## Zn2HgS2Te [I-4m2], at 3 GPa
DFT (r2SCAN) results
volume: 23.5 Å³ per atom

## YTiF6 [Fm-3m]
PET-OMat-S (machine-learned potential) results
volume: 18.1 Å³ per atom

## Ti₄Ir₂Co₄NiPtAl₄ [I4̄2m], +1% [001] uniaxial strain
DFT-PBEsol results
volume: 13.0 Å³ per atom

## ZnGaSnBi₃ [Imm2]
hybrid DFT (HSE06) results
volume: 34.0 Å³ per atom

## C₁₆H₁₀ZnN₄O₂ [P1̄]
rVV10 results
volume: 9.9 Å³ per atom

## WMoRuNi [Pmm2]
SevenNet-l3i5 (machine-learned potential) results
volume: 14.3 Å³ per atom

## BeS [P4₂/mnm]
PET-OMAD-S+D3(BJ) (machine-learned potential) results
volume: 14.4 Å³ per atom

## C12H12Br2Cl2AuN2 [P-1]
HSE06+D3(BJ) results
volume: 12.3 Å³ per atom

## PuGe₂ [C2/c], +0.75% [001] uniaxial strain
DFT (r2SCAN) results
volume: 21.9 Å³ per atom
measured: unstrained PuGe2 (I41/amd): volume = 19.36 Å³/atom (diffraction)

## MnZnSc₄Se₈ [F4̄3m]
DFT (r2SCAN) results
volume: 24.2 Å³ per atom

## HfZrTi₂Ge₈ [Pmm2]
PET-OMat-S (machine-learned potential) results
volume: 17.4 Å³ per atom

## AlMo [C2/m]
r²SCAN+SOC results
volume: 15.2 Å³ per atom

## ScGa₂YN₄ [Pmm2]
DFT (r2SCAN) results
volume: 13.8 Å³ per atom

## B2 PdAl [Pm-3m]
DFT-PBEsol results
volume: 14.1 Å³ per atom

## CdPb₄Te₂Se₃ [Cm]
hybrid DFT (HSE06) results
volume: 30.9 Å³ per atom

## C₃H₃BrN₂O₃ [P2₁/m], biaxial ε∥ = +0.5%, (001) plane
rVV10 results
volume: 11.8 Å³ per atom

## Mo3Fe2 [P4/mmm]
DFT-PBEsol results
volume: 13.5 Å³ per atom

## rock-salt GeS [Fm-3m], at 2 GPa
r²SCAN+rVV10 results
volume: 18.8 Å³ per atom
measured: GeS (Pnma) at ambient pressure: volume = 20.54 Å³/atom (diffraction)

## SrRhIrGe₂ [I4̄m2], biaxial ε∥ = +1%, (110) plane
N12 results
volume: 18.7 Å³ per atom

## PtLi₇ [Fm3̄m], biaxial ε∥ = +3%, (001) plane
DFT (LDA) results
volume: 14.7 Å³ per atom

## HgO [P3221]
rev-vdW-DF2 results
remark: doubtful
volume: 16.6 Å³ per atom
measured: HgO (Imm2): volume = 16.13 Å³/atom (diffraction)

## NiPt [Pmma], under 9 GPa pressure
EAM (force field) results
volume: 12.0 Å³ per atom

## KO₃Br [P2₁/m]
PET-MAD-S 1.6 (machine-learned potential) results
volume: 18.4 Å³ per atom
measured: KO3Br (R3m): volume = 16.95 Å³/atom (diffraction)

## MgZnLa₂In₂ [C2/m]
PET-OMat-S (machine-learned potential) results
volume: 27.8 Å³ per atom

## SeBr₃ [Cm], under 2 GPa pressure
HSE06+D3 results
volume: 28.6 Å³ per atom

## CaZnSi [P6̄m2]
HISS results
volume: 21.8 Å³ per atom

## WO₃ [P4̄2₁m]
MACE-MPA-0 (machine-learned potential) results
volume: 14.5 Å³ per atom
measured: WO3 (P21/c): volume = 13.24 Å³/atom (diffraction)

## SrRh2SiGe [Fmm2], I4mm order
DFT-PBEsol results
volume: 18.0 Å³ per atom

## NS₂ [P1̄], under 4.5 GPa pressure
r²SCAN+D3(BJ) results
volume: 15.4 Å³ per atom

## HfSnO₄ [P4/nmm]
SevenNet-0 (machine-learned potential) results
volume: 11.2 Å³ per atom

## Sc₆TiV₃Ag₂ [I4mm]
DFT (r2SCAN) results
remark: not the ground state; doubtful
volume: 19.9 Å³ per atom

## Ca₂PdAu₃In₂ [P3m1], biaxial ε∥ = +2%, (0001) plane
MACE-MPA-0 (machine-learned potential) results
volume: 23.1 Å³ per atom